Task: estimate the r²SCAN+rVV10 shifted to the HSE06 gap result for RbMg3CdSb3 [Pmm2].
Answer: refractive index n along [100] at λ = 589 nm 3.81, index of refraction along b at a wavelength of 589 nm 3.67 and n (E ∥ c, λ = 589 nm) 4.14

Q: What does r²SCAN+rVV10 shifted to the HSE06 gap give for CuPtCl₆ [C2/m, No. 12]?
A: The refractive index n at 18° from [100] (λ = 589 nm) is 2.49, the principal index of refraction at λ = 589 nm with vibration direction 41° from c is 2.57 and the index of refraction along b at a wavelength of 589 nm is 2.84.

As measured, BaTiS3 (P63/mmc) has a refractive index of 2.61 (in the basal plane, polarised FTIR with ellipsometry) and a refractive index of 3.37 (along c, polarised FTIR with ellipsometry).
Q: What does r²SCAN shifted to the HSE06 gap give for BaTiS₃ [Pnma, No. 62]?
A: The refractive index n along [100] at λ = 589 nm is 3.85, the index of refraction along b at a wavelength of 589 nm is 3.91 and the n (E ∥ c, λ = 589 nm) is 3.84.

Q: What does r²SCAN+rVV10 shifted to the HSE06 gap give for C12H8CuIN4 [P-1]?
A: The principal index of refraction at λ = 589 nm with vibration direction 27° from c is 1.83, the refractive index at 589 nm for light polarized at 32° to b is 1.97 and the refractive index n at 14° from [100] (λ = 589 nm) is 2.19.

Task: estimate the r²SCAN shifted to the HSE06 gap result for gamma-CuMoO₄.
Answer: refractive index at 589 nm for light polarized at 29° to b 2.11, refractive index n at 29° from [100] (λ = 589 nm) 2.28 and principal index of refraction at λ = 589 nm with vibration direction 61° from c 2.42

Task: estimate the r²SCAN+rVV10 shifted to the HSE06 gap result for Cs₂HfIBr₅ [I4mm, No. 107].
Answer: refractive index for 589 nm light polarised normal to the c axis 1.97 and n (E ∥ c, λ = 589 nm) 2.00

Task: estimate the r²SCAN shifted to the HSE06 gap result for Ca2AgRh3O8 [R3m].
Answer: refractive index for 589 nm light polarised normal to the c axis 1.90 and n (E ∥ c, λ = 589 nm) 2.82

Q: What does r²SCAN shifted to the HSE06 gap give for EuH₂ [Pnma, No. 62]?
A: The refractive index n along [100] at λ = 589 nm is 3.48, the index of refraction along b at a wavelength of 589 nm is 3.22 and the n (E ∥ c, λ = 589 nm) is 3.91.

Task: estimate the r²SCAN+rVV10 shifted to the HSE06 gap result for DL-alanine (C₃H₇NO₂).
Answer: refractive index n along [100] at λ = 589 nm 1.57, index of refraction along b at a wavelength of 589 nm 1.63 and n (E ∥ c, λ = 589 nm) 1.59

Q: What does r²SCAN shifted to the HSE06 gap give for Li₂SrPaF₈ [I-4, No. 82]?
A: The refractive index for 589 nm light polarised normal to the c axis is 1.48 and the n (E ∥ c, λ = 589 nm) is 1.50.

Task: estimate the r²SCAN shifted to the HSE06 gap result for Rb₂Cu₃F₈ [C2/m, No. 12].
Answer: principal index of refraction at λ = 589 nm with vibration direction 50° from c 1.42, refractive index n at 34° from [100] (λ = 589 nm) 1.45 and index of refraction along b at a wavelength of 589 nm 1.48

Q: What does r²SCAN+rVV10 shifted to the HSE06 gap give for C₁₄H₁₉IN₂ [P-1, No. 2]?
A: The principal index of refraction at λ = 589 nm with vibration direction 29° from c is 1.70, the refractive index n at 30° from [100] (λ = 589 nm) is 1.80 and the refractive index at 589 nm for light polarized at 12° to b is 1.85.

Q: What does r²SCAN+rVV10 shifted to the HSE06 gap give for Y₂AtBr₂ [C2/m, No. 12]?
A: The principal index of refraction at λ = 589 nm with vibration direction 47° from c is 2.34, the refractive index n at 16° from [100] (λ = 589 nm) is 2.33 and the index of refraction along b at a wavelength of 589 nm is 4.82.

Q: What does r²SCAN+U+rVV10 shifted to the HSE06 gap give for Li₂MnBr₅ [Cm, No. 8]?
A: The principal index of refraction at λ = 589 nm with vibration direction 6° from c is 1.84, the index of refraction along b at a wavelength of 589 nm is 3.03 and the refractive index at 589 nm nearly parallel to a* is 2.77.

Task: estimate the r²SCAN+rVV10 shifted to the HSE06 gap result for Zn₂(O₂)F₄ [Cm, No. 8].
Answer: refractive index n at 34° from [100] (λ = 589 nm) 1.46, refractive index at 589 nm for light polarized at 30° to b 1.48 and principal index of refraction at λ = 589 nm with vibration direction 24° from c 1.52

Task: estimate the r²SCAN+rVV10 shifted to the HSE06 gap result for Ba₃In₂Sb₄ [C2/c, No. 15].
Answer: principal index of refraction at λ = 589 nm with vibration direction 42° from c 3.88, refractive index n at 40° from [100] (λ = 589 nm) 4.36 and index of refraction along b at a wavelength of 589 nm 4.51

Q: What does r²SCAN+rVV10 shifted to the HSE06 gap give for C₃₀H₄₁KO₆Si [R3m, No. 160]?
A: The refractive index for 589 nm light polarised normal to the c axis is 1.63 and the n (E ∥ c, λ = 589 nm) is 1.71.

Q: What does r²SCAN shifted to the HSE06 gap with spin–orbit coupling give for KPbBiCl₆ [P-31c, No. 163]?
A: The refractive index for 589 nm light polarised normal to the c axis is 2.03 and the n (E ∥ c, λ = 589 nm) is 1.98.

Q: What does r²SCAN shifted to the HSE06 gap give for LaAlIrO₆ [P-31c, No. 163]?
A: The refractive index for 589 nm light polarised normal to the c axis is 3.14 and the n (E ∥ c, λ = 589 nm) is 2.77.

Q: What does r²SCAN shifted to the HSE06 gap give for MgGa₂TeS₆ [C2/c, No. 15]?
A: The index of refraction along b at a wavelength of 589 nm is 3.02, the refractive index at 589 nm nearly parallel to a* is 3.15 and the principal index of refraction at λ = 589 nm with vibration direction 6° from c is 3.23.

Measurements on CePO4 (P21/c) find a refractive index of 1.795 (monazite, at 589 nm).
Q: What does r²SCAN+U shifted to the HSE06 gap give for CePO₄ [P2₁/c, No. 14]?
A: The index of refraction along b at a wavelength of 589 nm is 1.74, the refractive index n for 589 nm light polarised almost normal to the a–b plane is 1.74 and the refractive index n at 5° from [100] (λ = 589 nm) is 1.77.

Q: What does r²SCAN+U shifted to the HSE06 gap give for Ag₂NiF₈ [P2₁/c, No. 14]?
A: The index of refraction along b at a wavelength of 589 nm is 1.72, the principal index of refraction at λ = 589 nm with vibration direction 28° from c is 2.39 and the refractive index n at 47° from [100] (λ = 589 nm) is 2.45.

Task: estimate the r²SCAN+U shifted to the HSE06 gap result for V₃MoO₆ [R3, No. 146].
Answer: refractive index for 589 nm light polarised normal to the c axis 2.71 and n (E ∥ c, λ = 589 nm) 2.73

Q: What does r²SCAN+rVV10 shifted to the HSE06 gap give for C₃₂H₃₀Mn₂N₂O₁₀ [P-1, No. 2]?
A: The refractive index at 589 nm for light polarized at 32° to b is 1.57, the refractive index n at 6° from [100] (λ = 589 nm) is 1.82 and the principal index of refraction at λ = 589 nm with vibration direction 24° from c is 1.94.

Q: What does r²SCAN shifted to the HSE06 gap give for kyanite (Al2SiO5) [P-1]?
A: The refractive index at 589 nm normal to the ac plane is 1.68, the principal index of refraction at λ = 589 nm with vibration direction 26° from c is 1.68 and the refractive index n at 25° from [100] (λ = 589 nm) is 1.69.

Task: estimate the r²SCAN+U shifted to the HSE06 gap result for Na₂FeU₂(C₂O₄)₆·4H₂O [P-1, No. 2].
Answer: refractive index n at 33° from [100] (λ = 589 nm) 1.69, refractive index at 589 nm for light polarized at 55° to b 1.73 and principal index of refraction at λ = 589 nm with vibration direction 32° from c 1.79

Task: estimate the r²SCAN shifted to the HSE06 gap result for Na₂MnRh₂Se₆ [C2/m, No. 12].
Answer: refractive index n for 589 nm light polarised almost normal to the a–b plane 3.01, refractive index at 589 nm for light polarized at 23° to b 3.65 and refractive index n at 23° from [100] (λ = 589 nm) 4.08

Q: What does r²SCAN shifted to the HSE06 gap give for DyTmAg2Se4 [Cmm2]?
A: The refractive index n along [100] at λ = 589 nm is 3.07, the index of refraction along b at a wavelength of 589 nm is 3.07 and the n (E ∥ c, λ = 589 nm) is 3.03.

Task: estimate the r²SCAN shifted to the HSE06 gap result for Ag₄AlF₇ [C2/m, No. 12].
Answer: index of refraction along b at a wavelength of 589 nm 1.69, refractive index n for 589 nm light polarised almost normal to the a–b plane 1.71 and refractive index n at 10° from [100] (λ = 589 nm) 1.75

Q: What does r²SCAN+U shifted to the HSE06 gap give for Rb₃CoF₆ [C2/m, No. 12]?
A: The refractive index n at 47° from [100] (λ = 589 nm) is 1.48, the index of refraction along b at a wavelength of 589 nm is 1.49 and the principal index of refraction at λ = 589 nm with vibration direction 14° from c is 1.49.

Q: What does r²SCAN+rVV10 shifted to the HSE06 gap give for LiSbOS [Pca21]?
A: The refractive index n along [100] at λ = 589 nm is 3.03, the index of refraction along b at a wavelength of 589 nm is 2.13 and the n (E ∥ c, λ = 589 nm) is 3.53.

Q: What does r²SCAN+rVV10 shifted to the HSE06 gap give for Rb₃Pb₂SnCl₉ [P-3m1, No. 164]?
A: The refractive index for 589 nm light polarised normal to the c axis is 2.24 and the n (E ∥ c, λ = 589 nm) is 2.20.